{"compound": "Au2AgKSe2", "space_group": "C2/m", "method": "r2SCAN", "ρ_calc [g/cm^3]": 6.708, "⟨dNN⟩ [Å]": 2.632, "a-axis lattice constant [Å]": 9.849, "unit cell dimension b [Å]": 6.273, "c-axis length [Å]": 5.610, "conventional-cell β [°]": 93.38}
{"compound": "CuGaSTe", "space_group": "I212121", "method": "r2SCAN", "ρ_calc [g/cm^3]": 5.348, "⟨dNN⟩ [Å]": 2.397, "a-axis lattice constant [Å]": 5.654, "unit cell dimension b [Å]": 5.713, "c-axis length [Å]": 11.26, "average Cu-site bond length (4 nearest neighbors) [Å]": 2.450}
{"compound": "dihafnium nitride", "space_group": "I41/amd", "method": "r2SCAN", "ρ_calc [g/cm^3]": 13.21, "⟨dNN⟩ [Å]": 2.215, "a-axis lattice constant [Å]": 4.458, "c-axis length [Å]": 9.384, "average Hf-site bond length (3 nearest neighbors) [Å]": 2.227}
{"compound": "Co3InN", "space_group": "Pm-3m", "method": "r2SCAN", "ρ_calc [g/cm^3]": 9.105, "⟨dNN⟩ [Å]": 2.068, "a-axis lattice constant [Å]": 3.820, "average Co-site bond length (2 nearest neighbors) [Å]": 1.910, "lab value": "a = 3.854 Å (powder diffraction)"}
{"compound": "PdNi5Ti2", "space_group": "I4/mmm", "method": "r2SCAN", "ρ_calc [g/cm^3]": 8.564, "⟨dNN⟩ [Å]": 2.567, "a-axis lattice constant [Å]": 5.155, "c-axis length [Å]": 7.231, "mean nearest-neighbour (NN) distance of nickel for a coordination number of 12 [Å]": 2.571, "mean nearest-neighbour (NN) distance of palladium for a coordination number of 12 [Å]": 2.571}
{"compound": "Al2AuS3I", "space_group": "Cm", "method": "r2SCAN", "ρ_calc [g/cm^3]": 4.648, "⟨dNN⟩ [Å]": 2.316, "a-axis lattice constant [Å]": 12.87, "unit cell dimension b [Å]": 3.760, "c-axis length [Å]": 7.106, "conventional-cell β [°]": 99.86}
{"compound": "Cs2KNa3F6", "space_group": "C2", "method": "r2SCAN", "ρ_calc [g/cm^3]": 3.618, "⟨dNN⟩ [Å]": 2.393, "a-axis lattice constant [Å]": 6.113, "unit cell dimension b [Å]": 12.18, "c-axis length [Å]": 6.121, "conventional-cell β [°]": 100.6}
{"compound": "CdPb2Se3", "space_group": "P-3m1", "method": "r2SCAN", "ρ_calc [g/cm^3]": 7.779, "⟨dNN⟩ [Å]": 2.973, "a-axis lattice constant [Å]": 4.250, "c-axis length [Å]": 10.42, "average Cd-site bond length (6 nearest neighbors) [Å]": 2.886}
{"compound": "Ba4SbBr5", "space_group": "Immm", "method": "r2SCAN", "ρ_calc [g/cm^3]": 4.180, "⟨dNN⟩ [Å]": 3.298, "a-axis lattice constant [Å]": 5.052, "unit cell dimension b [Å]": 9.036, "c-axis length [Å]": 18.63, "mean nearest-neighbour (NN) distance of barium for a coordination number of 6 [Å]": 3.365}
{"compound": "HfLa2MgO6", "space_group": "C2/m", "method": "r2SCAN", "ρ_calc [g/cm^3]": 7.305, "⟨dNN⟩ [Å]": 2.124, "a-axis lattice constant [Å]": 9.870, "unit cell dimension b [Å]": 5.673, "c-axis length [Å]": 5.705, "conventional-cell β [°]": 124.9}
{"compound": "In4PAs3", "space_group": "P-4m2", "method": "r2SCAN", "ρ_calc [g/cm^3]": 5.343, "⟨dNN⟩ [Å]": 2.616, "a-axis lattice constant [Å]": 4.286, "c-axis length [Å]": 12.10, "average In-site bond length (4 nearest neighbors) [Å]": 2.623}
{"compound": "AgLiSe", "space_group": "Cmme", "method": "HSE06", "ρ_calc [g/cm^3]": 4.841, "⟨dNN⟩ [Å]": 2.531, "a-axis lattice constant [Å]": 6.228, "unit cell dimension b [Å]": 6.792, "c-axis length [Å]": 6.285, "average Se-site bond length (6 nearest neighbors) [Å]": 2.561}
{"compound": "GaAl3N3As", "space_group": "P3m1", "method": "r2SCAN+rVV10", "ρ_calc [g/cm^3]": 4.077, "⟨dNN⟩ [Å]": 1.965, "a-axis lattice constant [Å]": 3.050, "c-axis length [Å]": 13.53, "average As-site bond length (7 nearest neighbors) [Å]": 2.976}
{"compound": "Si5Se7", "space_group": "C2/m", "method": "PBEsol", "ρ_calc [g/cm^3]": 4.677, "⟨dNN⟩ [Å]": 2.480, "a-axis lattice constant [Å]": 12.16, "unit cell dimension b [Å]": 3.609, "c-axis length [Å]": 11.53, "conventional-cell β [°]": 103.4}
{"compound": "TaHf3P4", "space_group": "P3m1", "method": "r2SCAN", "ρ_calc [g/cm^3]": 9.992, "⟨dNN⟩ [Å]": 2.553, "a-axis lattice constant [Å]": 3.648, "c-axis length [Å]": 12.12, "average Ta-site bond length (6 nearest neighbors) [Å]": 2.551}
{"compound": "InNiGe", "space_group": "F-43m", "method": "r2SCAN", "ρ_calc [g/cm^3]": 7.843, "⟨dNN⟩ [Å]": 2.567, "a-axis lattice constant [Å]": 5.929, "average In-site bond length (4 nearest neighbors) [Å]": 2.567}
{"compound": "YGe2NbO8", "space_group": "I-4", "method": "r2SCAN", "ρ_calc [g/cm^3]": 5.933, "⟨dNN⟩ [Å]": 1.834, "a-axis lattice constant [Å]": 4.868, "c-axis length [Å]": 10.75, "average Y-site bond length (8 nearest neighbors) [Å]": 2.312}
{"compound": "Cd3SnSe2Te2", "space_group": "Fmm2", "method": "r2SCAN", "ρ_calc [g/cm^3]": 6.683, "⟨dNN⟩ [Å]": 2.845, "a-axis lattice constant [Å]": 8.462, "unit cell dimension b [Å]": 11.84, "c-axis length [Å]": 8.620, "average Cd-site bond length (6 nearest neighbors) [Å]": 2.998}
{"compound": "HfAgCuMgTe4", "space_group": "I-4", "method": "r2SCAN", "ρ_calc [g/cm^3]": 5.813, "⟨dNN⟩ [Å]": 2.669, "a-axis lattice constant [Å]": 6.374, "c-axis length [Å]": 12.44, "mean nearest-neighbour (NN) distance of copper for a coordination number of 4 [Å]": 2.597, "mean nearest-neighbour (NN) distance of silver for a coordination number of 4 [Å]": 2.812}
{"compound": "ordered Sr0.5Ca1.5Rh3Mg", "space_group": "R3m", "method": "r2SCAN", "ρ_calc [g/cm^3]": 6.399, "⟨dNN⟩ [Å]": 2.794, "a-axis lattice constant [Å]": 5.565, "c-axis length [Å]": 25.36, "mean nearest-neighbour (NN) distance of calcium for a coordination number of 16 [Å]": 3.219, "mean nearest-neighbour (NN) distance of strontium for a coordination number of 16 [Å]": 3.238}
{"compound": "Ag5Pt", "space_group": "P4/mmm", "method": "r2SCAN", "ρ_calc [g/cm^3]": 12.07, "⟨dNN⟩ [Å]": 2.852, "a-axis lattice constant [Å]": 2.863, "c-axis length [Å]": 12.32, "average Pt-site bond length (12 nearest neighbors) [Å]": 2.849}
{"compound": "TlSeS", "space_group": "P21/c", "method": "r2SCAN", "ρ_calc [g/cm^3]": 5.874, "⟨dNN⟩ [Å]": 2.496, "a-axis lattice constant [Å]": 5.330, "unit cell dimension b [Å]": 9.471, "c-axis length [Å]": 7.066, "conventional-cell β [°]": 90.12}
{"compound": "GaCuPtLa", "space_group": "R3m", "method": "r2SCAN", "ρ_calc [g/cm^3]": 9.486, "⟨dNN⟩ [Å]": 2.664, "a-axis lattice constant [Å]": 4.342, "c-axis length [Å]": 15.03, "average Pt-site bond length (7 nearest neighbors) [Å]": 2.694}
{"compound": "niobium disilicide", "space_group": "Cmcm", "method": "r2SCAN", "ρ_calc [g/cm^3]": 5.495, "⟨dNN⟩ [Å]": 2.516, "a-axis lattice constant [Å]": 3.540, "unit cell dimension b [Å]": 14.26, "c-axis length [Å]": 3.568, "average Nb-site bond length (10 nearest neighbors) [Å]": 2.712, "lab value": "NbSi2 (C40, P6222): density = 5.66 g/cm³"}
{"compound": "Ge4STe3", "space_group": "C2/m", "method": "r2SCAN", "ρ_calc [g/cm^3]": 5.904, "⟨dNN⟩ [Å]": 2.858, "a-axis lattice constant [Å]": 13.68, "unit cell dimension b [Å]": 4.131, "c-axis length [Å]": 7.121, "conventional-cell β [°]": 99.72}
{"compound": "Ge2BiSbSe6", "space_group": "R3", "method": "r2SCAN+D3(BJ)", "ρ_calc [g/cm^3]": 5.776, "⟨dNN⟩ [Å]": 2.485, "a-axis lattice constant [Å]": 6.819, "c-axis length [Å]": 20.34, "mean nearest-neighbour (NN) distance of bismuth for a coordination number of 6 [Å]": 2.974, "mean nearest-neighbour (NN) distance of antimony for a coordination number of 6 [Å]": 2.917}
{"compound": "In2K2As2O", "space_group": "C2/m", "method": "HSE06", "ρ_calc [g/cm^3]": 4.280, "⟨dNN⟩ [Å]": 2.504, "a-axis lattice constant [Å]": 12.95, "unit cell dimension b [Å]": 4.251, "c-axis length [Å]": 7.804, "conventional-cell β [°]": 121.2}
{"compound": "Nb3VO10", "space_group": "Pm", "method": "r2SCAN+D3(BJ)", "ρ_calc [g/cm^3]": 4.313, "⟨dNN⟩ [Å]": 1.807, "a-axis lattice constant [Å]": 3.982, "unit cell dimension b [Å]": 3.756, "c-axis length [Å]": 12.61, "conventional-cell β [°]": 90.09}
{"compound": "MoLuN3", "space_group": "Ama2", "method": "HSE06", "ρ_calc [g/cm^3]": 7.418, "⟨dNN⟩ [Å]": 1.919, "a-axis lattice constant [Å]": 3.677, "unit cell dimension b [Å]": 14.39, "c-axis length [Å]": 5.297, "average Lu-site bond length (6 nearest neighbors) [Å]": 2.355}
{"compound": "Pt4NiAl3", "space_group": "I4/mmm", "method": "r2SCAN", "ρ_calc [g/cm^3]": 13.74, "⟨dNN⟩ [Å]": 2.655, "a-axis lattice constant [Å]": 5.613, "c-axis length [Å]": 7.056, "mean nearest-neighbour (NN) distance of nickel for a coordination number of 12 [Å]": 2.706, "mean nearest-neighbour (NN) distance of aluminum for a coordination number of 12 [Å]": 2.706}
{"compound": "Zn4Y3LaCa4", "space_group": "Cm", "method": "r2SCAN", "ρ_calc [g/cm^3]": 3.969, "⟨dNN⟩ [Å]": 3.075, "a-axis lattice constant [Å]": 10.26, "unit cell dimension b [Å]": 10.26, "c-axis length [Å]": 7.063, "conventional-cell β [°]": 111.3}
{"compound": "half-Heusler magnesium silver antimonide", "method": "r2SCAN", "ρ_calc [g/cm^3]": 6.108, "⟨dNN⟩ [Å]": 2.820, "a-axis lattice constant [Å]": 6.512, "average Ag-site bond length (8 nearest neighbors) [Å]": 2.820}